- Al20 La1 V2 (Fd-3m, no. 227): optB88-vdW ΔH_f -0.2 eV per atom
- hexagonal magnesium diboride: rVV10 ΔH_f -0.1 eV per atom; vs experiment: formation enthalpy -51.5 kJ/mol (calorimetry)